Calculated properties

crystal & symmetry & system & method & remark & result & lab value \\
\hline
Al$_7$GaP$_2$As$_6$ & Pmm2, No. 25 & - & PBEsol & - & electron effective mass m* 0.31 m0 & - \\
K2BrI & P4/mmm & - & PET-OMat-S (machine-learned potential) & - & volume per atom 42 Å^3/atom & - \\
BiAlBr$_6$ & R$\bar{3}$, No. 148 & - & SevenNet-0 (machine-learned potential) & without LO-TO splitting & maximum zone-center phonon frequency (no LO-TO splitting) 247 cm⁻¹ & - \\
Mo$_3$S$_4$Se$_2$ & Cm, No. 8 & biaxially strained by +1.5% in the (001) plane & HSE06+D3 & - & calculated smallest direct gap 1.933 eV; strain energy per atom 3.191 meV per atom; average of the two in-plane principal stresses (tension taken as positive) 1.695 GPa & - \\
LiBaH$_3$ & Pm$\bar{3}$m, No. 221 & - & PBEsol & - & E$_f$ -0.6 eV per atom & - \\
Mg$_2$ZnTe$_3$ & Immm, No. 71 & - & AM05 & - & electronic DOS in a window of about ±0.2 eV centered on the Fermi energy 0.293 states/eV per atom & - \\
SbF$_3$ & P6$_3$/mmc, No. 194 & - & HSE06 & - & density 6.095 g/cm3; mean nearest-neighbour distance 2.268 Å; length of lattice vector a 4.022 Å; cell length c 6.953 Å; ⟨d$_{NN}$⟩ (Sb site, 11-fold coordination) 2.475 Å & SbF3 (Ama2): density 4.385 g/cm³ (298 K) \\
Al$_7$As$_4$Sb$_3$ & R3, No. 146 & uniaxial [0001] strain of +2.4% & HSE06 & - & calculated energy gap 1.8 eV & Al7As4Sb3 (alloy, F-43m): band gap 1.64 eV (film, photocurrent spectrum) \\
Ta3Co5 & Cmmm & at 16 GPa & HSE06 & - & electronic DOS in a window of about ±0.2 eV centered on the Fermi energy 0.330 states/eV per atom & - \\
MnV$_2$B$_4$ & Immm, No. 71 & - & LDA & - & volume per atom 8 Å^3/atom & - \\
Sc2BC2 & I4/mmm & - & PBEsol & without LO-TO splitting & maximum zone-center phonon frequency (no LO-TO splitting) 1322 cm⁻¹ & - \\
NbV$_4$Au$_5$ & P4/mmm, No. 123 & - & r2SCAN & - & density 13.60 g/cm3; mean nearest-neighbour distance 2.764 Å; length of lattice vector a 2.764 Å; cell length c 20.48 Å; ⟨d$_{NN}$⟩ (Au site, 12-fold coordination) 2.809 Å & - \\
In$_5$AlP$_5$Sb & P3m1, No. 156 & uniaxial [1$\bar{1}$00] strain of +2% & PBEsol & - & volume per atom 26 Å^3/atom & - \\
FeTe & P6$_3$/mmc, No. 194 & - & MACE-MPA-0 (machine-learned potential) & - & E$_f$ 0.0 eV per atom & - \\
CaFeIrGe$_2$ & C2, No. 5 & - & r2SCAN & - & electronic DOS in a window of about ±0.4 eV centered on the Fermi energy 0.450 states/eV per atom; near-E$_F$ spin polarization -9.06 %; max. atomic spin moment m$_s$ 2.807 μ_B; relative energy vs. I$\bar{4}$m2 ordering -12.63 meV per atom & - \\
CaBaTi$_2$O$_6$ & P4mm, No. 99 & - & PBEsol & without LO-TO splitting & maximum zone-center phonon frequency (no LO-TO splitting) 807 cm⁻¹ & - \\
Pb$_2$CdZnSe$_4$ & Pm, No. 6 & - & PBEsol & - & volume per atom 30 Å^3/atom & - \\
Cu$_2$HfP$_2$ & P$\bar{3}$m1, No. 164 & (0001) biaxial strain, ε$_∥$ = -1.5%, ε$_⊥$ = 0 & optB88-vdW & - & electronic DOS in a window of about ±0.2 eV centered on the Fermi energy 0.129 states/eV per atom; strain energy per atom 7.232 meV per atom; average of the two in-plane principal stresses (tension taken as positive) -5.074 GPa & - \\
Ti$_2$TaMoC$_3$ & P$\bar{1}$, No. 2 & biaxially strained by -1% in the (010) plane & r2SCAN & - & length of lattice vector a 5.275 Å; unit-cell parameter b 6.159 Å; cell length c 6.094 Å; density 8.358 g/cm3; mean nearest-neighbour distance 2.100 Å; distance from carbon to the closest atom in its first coordination shell 2.080 Å & - \\
PbZrO3 & R-3c & on the lattice of CaZrO3 & r2SCAN & - & calculated smallest direct gap 3.239 eV & - \\
Na$_2$SnI$_4$ & Cmmm, No. 65 & - & LDA & doubtful & hole effective mass (harmonic mean over directions) 0.755 m0 & - \\
W$_2$Se$_3$Te & P3m1, No. 156 & - & LAK & doubtful: it includes the strain energy of another functional's geometry & E$_f$ -0.3 eV per atom & - \\
C$_{28}$H$_{10}$F$_8$S$_4$ & P2$_1$/c, No. 14 & - & MS-B86bl & - & calculated smallest direct gap 1.943 eV & - \\
Xe & Fm$\bar{3}$m, No. 225 & - & r2SCAN+D4+SOC & - & calculated smallest direct gap 6.510 eV & Xe (solid, Fm-3m): band gap 9.28 eV (exciton absorption spectrum) \\
VF$_5$ & P4/n, No. 85 & - & rev-vdW-DF2 & - & calculated energy gap 3.2 eV & - \\
MnFe$_3$PdCo$_5$ & Pmm2, No. 25 & - & PBEsol & doubtful & incompressibility 207 GPa & - \\
Ge$_7$Si$_2$C & R3m, No. 160 & - & r2SCAN & - & E$_f$ 0.3 eV per atom & - \\
PbSeS & P2/m, No. 10 & - & r2SCAN & - & volume per atom 30 Å^3/atom & - \\
LiAgC$_2$N$_2$ & R$\bar{3}$m, No. 166 & - & PBEsol & - & calculated energy gap 1.7 eV & - \\
WZnGa$_2$ & I$\bar{4}$m2, No. 119 & - & LDA & - & E$_f$ 0.0 eV per atom & - \\
Nb$_7$Sn & I4/mmm, No. 139 & biaxially strained by +1.2% in the (110) plane & HSE06 & - & calculated energy gap 0.0 eV & - \\
Mg2AlBiO6 & R3 & -0.8% biaxial strain in the (0001) plane & HSE06 & - & lattice strain perpendicular to the (0001) planes 0.558 % & - \\